Calculated properties

[LDA] trigonal Pb2In2STe4 (space group P-3m1): single-crystal elastic constant C33 = 41.12 GPa, single-crystal elastic constant C44 = 9.38 GPa, νH = 0.342
[HSE06] CsScCdF6 (space group P312): single-crystal elastic constant C33 = 25.29 GPa, single-crystal elastic constant C44 = 8.92 GPa, νH = 0.330, longitudinal sound speed in the polycrystalline material = 3.340 km s⁻¹, transverse elastic wave velocity in the polycrystal = 1.683 km s⁻¹, Debye temperature from elastic wave velocities = 204.1 K
[PBEsol] tetragonal ordered Zn0.5Hg0.5S (space group I-42d): single-crystal elastic constant C33 = 85.49 GPa, single-crystal elastic constant C44 = 34.06 GPa, maximum zone-centre phonon frequency ω_max of the modelled cell = 318.6 cm^-1, νH = 0.344, longitudinal sound speed in the polycrystalline material = 4.033 km s⁻¹, transverse elastic wave velocity in the polycrystal = 1.966 km s⁻¹
[PBEsol] tetragonal FeCu3 (space group P4/mmm): single-crystal elastic constant C33 = 212.6 GPa, single-crystal elastic constant C44 = 93.35 GPa, largest atomic spin magnetic moment = 2.721 μB, νH = 0.345
[PBEsol] Ni3B (space group R-3c): single-crystal elastic constant C33 = 265.7 GPa, single-crystal elastic constant C44 = 69.28 GPa, νH = 0.379, longitudinal sound speed in the polycrystalline material = 6.068 km s⁻¹, transverse elastic wave velocity in the polycrystal = 2.682 km s⁻¹, Debye temperature from elastic wave velocities = 422.2 K
[PBEsol] tetragonal LaPtGa3 (space group I4mm): single-crystal elastic constant C33 = 150.3 GPa, single-crystal elastic constant C44 = 43.14 GPa, Drude plasma energy ħω_p averaged over directions = 4.503 eV, ħω_p,ab = 4.694 eV, intraband plasma energy for polarisation parallel to the c axis = 4.094 eV, orientation-averaged ρλ product = 14.92 10⁻¹⁶ Ω m²
[PBEsol] rhombohedral Li3VS3Se (space group R3m): single-crystal elastic constant C33 = 14.96 GPa, single-crystal elastic constant C44 = 10.09 GPa, νH = 0.295, longitudinal sound speed in the polycrystalline material = 3.154 km s⁻¹, transverse elastic wave velocity in the polycrystal = 1.701 km s⁻¹, Debye temperature from elastic wave velocities = 190.4 K
[HSE12] tetragonal Nb2Ni (space group I4/mcm): single-crystal elastic constant C33 = 356.9 GPa, single-crystal elastic constant C44 = 73.08 GPa, νH = 0.378, longitudinal sound speed in the polycrystalline material = 5.737 km s⁻¹, transverse elastic wave velocity in the polycrystal = 2.545 km s⁻¹, Debye temperature from elastic wave velocities = 343.9 K
[PBEsol] WC-type NbN, at 2.5 GPa: single-crystal elastic constant C33 = 828.5 GPa, single-crystal elastic constant C44 = 240.4 GPa, νH = 0.227, longitudinal sound speed in the polycrystalline material = 8.864 km s⁻¹, transverse elastic wave velocity in the polycrystal = 5.267 km s⁻¹, Debye temperature from elastic wave velocities = 791.3 K; vs measured: NbN (hexagonal epsilon-NbN, P63/mmc) at ambient pressure: Poisson's ratio = 0.272 (ceramic, 300 K, ultrasonic interferometry), longitudinal speed of sound = 8.77 km/s (ceramic, 300 K, ultrasonic interferometry), transverse speed of sound = 4.91 km/s (ceramic, 300 K, ultrasonic interferometry), Debye temperature = 738 K (ceramic, 300 K, from elastic constants, ultrasonic interferometry)
[PBEsol] rhombohedral Ti2V3Mn (space group R-3m): single-crystal elastic constant C33 = 262.5 GPa, single-crystal elastic constant C44 = 50.10 GPa, νH = 0.373, longitudinal sound speed in the polycrystalline material = 6.385 km s⁻¹, transverse elastic wave velocity in the polycrystal = 2.877 km s⁻¹, Debye temperature from elastic wave velocities = 402.6 K
[HSE06] tetragonal MoRu3Al2 (space group P4/mmm): single-crystal elastic constant C33 = 422.4 GPa, single-crystal elastic constant C44 = 126.3 GPa, νH = 0.299, longitudinal sound speed in the polycrystalline material = 6.580 km s⁻¹, transverse elastic wave velocity in the polycrystal = 3.524 km s⁻¹, Debye temperature from elastic wave velocities = 490.9 K
[PBEsol] rhombohedral NaRhTe2 (space group R-3m): single-crystal elastic constant C33 = 46.53 GPa, single-crystal elastic constant C44 = 15.55 GPa, νH = 0.293, longitudinal sound speed in the polycrystalline material = 3.407 km s⁻¹, transverse elastic wave velocity in the polycrystal = 1.844 km s⁻¹, Debye temperature from elastic wave velocities = 209.7 K
[r2SCAN] tetragonal Na2CdGeS4 (space group I-42m): single-crystal elastic constant C33 = 112.8 GPa, single-crystal elastic constant C44 = 7.34 GPa, maximum zone-centre phonon frequency ω_max of the modelled cell = 392.0 cm^-1, νH = 0.328, longitudinal sound speed in the polycrystalline material = 3.830 km s⁻¹, transverse elastic wave velocity in the polycrystal = 1.938 km s⁻¹
[HSE06] trigonal HfV2SiC4 (space group P3m1): single-crystal elastic constant C33 = 314.7 GPa, single-crystal elastic constant C44 = 8.07 GPa, νH = 0.416
[PBEsol] tetragonal WCu6Sn (space group P4/mmm): single-crystal elastic constant C33 = 186.0 GPa, single-crystal elastic constant C44 = 96.38 GPa, νH = 0.389, longitudinal sound speed in the polycrystalline material = 4.464 km s⁻¹, transverse elastic wave velocity in the polycrystal = 1.906 km s⁻¹, Debye temperature from elastic wave velocities = 271.5 K
[PBEsol] rhombohedral Pb8S3Se4Te (space group R3m): single-crystal elastic constant C33 = 77.56 GPa, single-crystal elastic constant C44 = 48.46 GPa, νH = 0.264, longitudinal sound speed in the polycrystalline material = 3.417 km s⁻¹, transverse elastic wave velocity in the polycrystal = 1.933 km s⁻¹, Debye temperature from elastic wave velocities = 211.0 K
[PBEsol] tetragonal Lu2WO6 (space group I-42m): single-crystal elastic constant C33 = 233.3 GPa, single-crystal elastic constant C44 = 41.09 GPa, νH = 0.351, longitudinal sound speed in the polycrystalline material = 4.871 km s⁻¹, transverse elastic wave velocity in the polycrystal = 2.335 km s⁻¹, Debye temperature from elastic wave velocities = 329.0 K
[HSE12s] CrAlF6 (space group R-3): single-crystal elastic constant C33 = 140.0 GPa, single-crystal elastic constant C44 = 65.60 GPa, largest atomic spin magnetic moment = 2.598 μB, νH = -0.004, longitudinal sound speed in the polycrystalline material = 5.568 km s⁻¹, transverse elastic wave velocity in the polycrystal = 3.945 km s⁻¹
[PBEsol] tetragonal K5CuO2Te (space group P4/mmm): single-crystal elastic constant C33 = 51.16 GPa, single-crystal elastic constant C44 = 7.69 GPa, νH = 0.301, longitudinal sound speed in the polycrystalline material = 3.812 km s⁻¹, transverse elastic wave velocity in the polycrystal = 2.033 km s⁻¹
[HSE06] tetragonal ZrNbSi2Sb2 (space group P4mm): single-crystal elastic constant C33 = 264.0 GPa, single-crystal elastic constant C44 = 114.3 GPa, νH = 0.191, longitudinal sound speed in the polycrystalline material = 6.188 km s⁻¹, transverse elastic wave velocity in the polycrystal = 3.825 km s⁻¹, Debye temperature from elastic wave velocities = 470.9 K
[PBEsol] Ta2NbV2N5 (space group P3m1): single-crystal elastic constant C33 = 865.8 GPa, single-crystal elastic constant C44 = 245.8 GPa, νH = 0.212, longitudinal sound speed in the polycrystalline material = 7.986 km s⁻¹, transverse elastic wave velocity in the polycrystal = 4.826 km s⁻¹, Debye temperature from elastic wave velocities = 742.4 K
[PBEsol] Y2Ni2GeSi (space group P-6m2): single-crystal elastic constant C33 = 87.12 GPa, single-crystal elastic constant C44 = 65.35 GPa, Drude plasma energy ħω_p averaged over directions = 4.520 eV, ħω_p,ab = 3.932 eV, intraband plasma energy for polarisation parallel to the c axis = 5.511 eV, orientation-averaged ρλ product = 10.27 10⁻¹⁶ Ω m²
[PBEsol] hexagonal Ba2AuCuP2 (space group P-6m2): single-crystal elastic constant C33 = 94.30 GPa, single-crystal elastic constant C44 = 35.86 GPa, Drude plasma energy ħω_p averaged over directions = 2.196 eV, ħω_p,ab = 2.526 eV, intraband plasma energy for polarisation parallel to the c axis = 1.305 eV, orientation-averaged ρλ product = 53.99 10⁻¹⁶ Ω m²
[PBEsol] CdHg2Zn2Te5 (space group I-4m2): single-crystal elastic constant C33 = 59.43 GPa, single-crystal elastic constant C44 = 23.29 GPa, νH = 0.331, longitudinal sound speed in the polycrystalline material = 3.172 km s⁻¹, transverse elastic wave velocity in the polycrystal = 1.595 km s⁻¹, Debye temperature from elastic wave velocities = 168.3 K